{"formula": "Sr4CdHgP2As2", "sg": "Pm", "xc": "MN12-L", "average electron effective mass [m0]": 0.12}
{"formula": "monoclinic zinc tungstate", "xc": "DFT (PBEsol)", "mean atomic volume [A^3/atom]": 10.9, "expt.": "volume 11.07 Å³/atom (293 K, diffraction)"}
{"formula": "LaYSc2Au4Si4", "sg": "No. 12", "xc": "r2SCAN+SOC", "remark": "doubtful: it includes the strain energy of another functional's geometry", "enthalpy of formation [eV per atom]": -0.88}
{"formula": "Sr6SiGeO2", "sg": "No. 44", "case": "external pressure of 2 GPa", "xc": "HSE06 hybrid DFT", "lattice constant a [Å]": 7.024, "unit-cell parameter b [Å]": 9.951, "c [Å]": 7.068, "volumetric mass density [g cm⁻³]": 4.426, "mean nearest-neighbour distance [Å]": 2.639}
{"formula": "BiGaF6", "sg": "No. 148", "case": "(11-20) in-plane biaxial strain of -1%", "xc": "HSE06 hybrid DFT", "calculated Eg (direct) [eV]": 6.624, "E_strain [meV atom⁻¹]": 0.642, "average in-plane stress (tensile positive) [GPa]": -0.580}
{"formula": "BaSrAsI", "sg": "No. 160", "case": "(11-20) in-plane biaxial strain of +0.8%", "xc": "vdW-DF2", "mean atomic volume [A^3/atom]": 42.1}
{"formula": "PbCdS2", "sg": "No. 38", "xc": "M05-2X", "calculated energy band gap [eV]": 2.30}
{"formula": "InPbTe", "sg": "C2/m", "xc": "rVV10", "DOS near EF (about ±0.4 eV) [states/eV per atom]": 0.308, "maximum zone-centre vibrational frequency of the computational cell [cm^-1]": 155.2}
{"formula": "ZrAg3", "sg": "P63/mmc", "xc": "r2SCAN-L", "mean atomic volume [A^3/atom]": 18.9}
{"formula": "TiRuPtCu", "sg": "No. 47", "xc": "r2SCAN+rVV10", "enthalpy of formation [eV per atom]": -0.52}
{"formula": "MgZnIn4O8", "sg": "F-43m", "case": "-0.75% uniaxial strain along [111]", "xc": "HSE06 hybrid DFT", "calculated energy band gap [eV]": 3.23}
{"formula": "Ba3Sr3S2Se4", "sg": "No. 5", "xc": "r2SCAN meta-GGA", "static dielectric constant ε0": 11.9}
{"formula": "ScBiS3", "sg": "No. 11", "xc": "DFT (PBEsol)", "mean atomic volume [A^3/atom]": 24.9}
{"formula": "Ti3Ru3IrRh2Al3", "sg": "No. 44", "xc": "BEEF-vdW", "enthalpy of mixing ΔH_mix from the F-43m end members TiRuRhAl and TiRuIrAl [meV atom⁻¹]": 0.529}
{"formula": "BeZnS2", "sg": "P-4m2", "case": "-3% biaxial strain in the (001) plane", "xc": "r2SCAN meta-GGA", "mean atomic volume [A^3/atom]": 16.4}
{"formula": "In2Al2N3P", "sg": "No. 8", "case": "uniaxially strained by +1.5% along [001]", "xc": "AM05", "mean atomic volume [A^3/atom]": 15.2}
{"formula": "CdThBr6", "sg": "No. 12", "xc": "rVV10", "Voigt–Reuss–Hill shear modulus [GPa]": 9.64, "Hill-averaged Young's modulus [GPa]": 24.94, "VRH Poisson's ratio": 0.294}
{"formula": "SnPb3Se2Te2", "sg": "Fmm2", "xc": "DFT (PBEsol)", "enthalpy of formation [eV per atom]": -0.40}
{"formula": "Heusler MnRh2Ge", "sg": "Fm-3m", "xc": "r2SCAN meta-GGA", "volumetric mass density [g cm⁻³]": 10.07, "mean nearest-neighbour distance [Å]": 2.614, "lattice constant a [Å]": 6.036, "mean Ge-site bond distance (CN = 8) [Å]": 2.614, "expt.": "a = 6.03 Å (L2_1 Heusler)"}
{"formula": "La2NiZn", "sg": "Amm2", "case": "-1.5% biaxial strain in the (001) plane", "xc": "r2SCAN meta-GGA", "remark": "without LO-TO splitting", "maximum zone-center phonon frequency (no LO-TO splitting) [cm^-1]": 180}
{"formula": "Sr2PdCuN", "sg": "No. 123", "xc": "DFT-LDA", "mean atomic volume [A^3/atom]": 19.3}
{"formula": "A15 Ta3Au", "sg": "No. 223", "xc": "HSE06 hybrid DFT", "lowest q = 0 optical phonon frequency ν_opt (minus sign if imaginary) [cm^-1]": 80.45}
{"formula": "RuSF", "sg": "No. 156", "xc": "HSE06 hybrid DFT", "remark": "doubtful: it includes the strain energy of another functional's geometry", "enthalpy of formation [eV per atom]": -0.92}
{"formula": "anatase titania", "sg": "No. 141", "case": "uniaxially strained by +1.5% along [110]", "xc": "GFN1-xTB (tight binding)", "E_strain [meV atom⁻¹]": 1.319, "uniaxial stress (+ tensile, − compressive) [GPa]": 2.768}
{"formula": "AlBN2", "sg": "No. 160", "case": "+2.25% shear deformation between [1-100] and [0001]", "xc": "DD-r2SCANH", "calculated energy band gap [eV]": 4.88}
{"formula": "TiMo3S4Te4", "sg": "P3m1", "case": "-1% uniaxial strain along [11-20]", "xc": "rVV10", "remark": "without LO-TO splitting", "maximum zone-center phonon frequency (no LO-TO splitting) [cm^-1]": 403}
{"formula": "RaBaSe2", "sg": "No. 166", "xc": "HSE06 hybrid DFT", "volumetric mass density [g cm⁻³]": 5.675, "mean nearest-neighbour distance [Å]": 3.350, "lattice constant a [Å]": 4.759, "c [Å]": 23.33, "mean Ba-site bond distance (CN = 6) [Å]": 3.334}
{"formula": "Sr2HfO4", "sg": "No. 55", "case": "(001) in-plane biaxial strain of -3%", "xc": "DFT (PBEsol)", "lowest q = 0 optical phonon frequency ν_opt (minus sign if imaginary) [cm^-1]": 59.96}
{"formula": "Ti2PtPd", "sg": "No. 65", "xc": "PET-MAD-S 1.6 (machine-learned potential)", "enthalpy of formation [eV per atom]": -0.76}
{"formula": "MgPd3Ni2", "sg": "No. 164", "xc": "PBEsol+SOC", "magnetization M [Bohr magnetons per atom]": 0.23}
{"formula": "Si2GeSn", "sg": "No. 156", "xc": "DFT (PBEsol)", "mean atomic volume [A^3/atom]": 23.8}
{"formula": "zinc metavanadate", "sg": "No. 38", "case": "external pressure of 2 GPa", "xc": "r2SCAN+D3(BJ)", "remark": "without LO-TO splitting", "maximum zone-center phonon frequency (no LO-TO splitting) [cm^-1]": 1079, "expt.": "ZnV2O6 (C2/m) at ambient pressure: highest zone-centre phonon 914 cm⁻¹ (powder, Raman)"}